Crystal & Symmetry & observed & Theory & Remark & Bulk modulus [GPa] \\
\hline
Ru$_{3}$CoEu$_{2}$Si$_{4}$ & C222 & - & r²SCAN & - & 113 \\
VNbTa$_{2}$Zr$_{4}$Ge$_{4}$ & C2/m & - & PET-OMAD-S (machine-learned potential) & - & 141 \\
SnVO$_{4}$ & Cmmm & - & r²SCAN & - & 234 \\
Be2ZnCdSTe3 & C2 & - & MACE-MPA-0 (machine-learned potential) & - & 54 \\
AgIrLa$_{2}$ & R$\bar{3}$m & - & SevenNet-0 (machine-learned potential) & - & 58 \\
ordered La$_{2}$Si$_{0.5}$Ge$_{0.5}$Br$_{2}$ & P2/m & - & r2SCAN+D3(BJ) & - & 25 \\
Bi$_{7}$Hf$_{4}$Sb & I$\bar{4}$2m & - & PET-MAD-S 1.6 (machine-learned potential) & - & 83 \\
AuAg$_{7}$Hf & Imm2 & - & MACE-MPA-0 (machine-learned potential) & - & 91 \\
Ni$_{8}$Mo & I4/mmm & - & MACE-MPA-0 (machine-learned potential) & - & 211 \\
AlCuSeTe & I2$_{1}$2$_{1}$2$_{1}$ & - & PET-OMat-S (machine-learned potential) & - & 55 \\
CaLa$_{2}$CBi & P4/mmm & - & HISS & - & 63 \\
scheelite-type zirconium orthogermanate & - & bulk modulus 238 GPa (high-pressure angle-dispersive powder X-ray diffraction) & PBEsol & - & 223 \\
Fe$_{4}$MoHf$_{5}$ & P4/mmm & - & PET-OMat-S (machine-learned potential) & - & 167 \\
Sn$_{2}$Ti$_{2}$TaSe$_{10}$ & C2/m & - & rVV10 & - & 38 \\
Fe$_{5}$Mn$_{3}$ & Pmm2 & - & MACE-MPA-0 (machine-learned potential) & - & 217 \\
Co$_{3}$Mn$_{3}$Si$_{2}$ & R3m & - & PET-OMat-S (machine-learned potential) & - & 207 \\
ordered La$_{4}$AlSbSe$_{1.5}$S$_{0.5}$ & C2/m & - & MACE-MPA-0 (machine-learned potential) & - & 54 \\
Al$_{3}$Au$_{3}$Se$_{5}$S & Cm & - & HSE06 & - & 70 \\
RhIrLa$_{6}$O$_{14}$ & C2/m & - & r²SCAN & doubtful & 124 \\
FePdNi3 & P-1 & - & EAM (force field) & - & 147 \\
In$_{6}$NiMgSr$_{2}$ & P$\bar{3}$m1 & - & PBEsol & - & 46 \\
radium difluoride & Fm$\bar{3}$m & - & PBEsol & - & 56 \\
TiCsSeS$_{2}$ & P$\bar{1}$ & - & PBEsol & - & 19 \\
Co2CuAl3 & P4/mmm & - & r²SCAN & - & 173 \\
Zn2Sn2PBiSb2 & C2 & - & PET-OMAD-S (machine-learned potential) & - & 48 \\
Ni$_{5}$Pd & P$\bar{6}$m2 & - & MACE-MPA-0 (machine-learned potential) & - & 197 \\
Al$_{2}$Ru$_{3}$Ti & P4/mmm & - & PBEsol & - & 224 \\
Sn$_{2}$ZrS$_{5}$Se & Cm & - & rVV10 & - & 34 \\
ordered Mg$_{0.4}$Zn$_{0.6}$S$_{0.2}$Te$_{0.8}$ & R3m & - & PET-OMat-S+D3(BJ) (machine-learned potential) & - & 47 \\
Ni$_{3}$PtGe$_{2}$ & P4mm & - & PBEsol & - & 198 \\
ordered Hg$_{0.5}$Zn$_{0.5}$Se$_{0.5}$Te$_{0.5}$ & P3m1 & - & PBEsol & - & 49 \\
ZnSnO3 & Pnc2 & - & rigid-ion Morse (force field) & - & 157 \\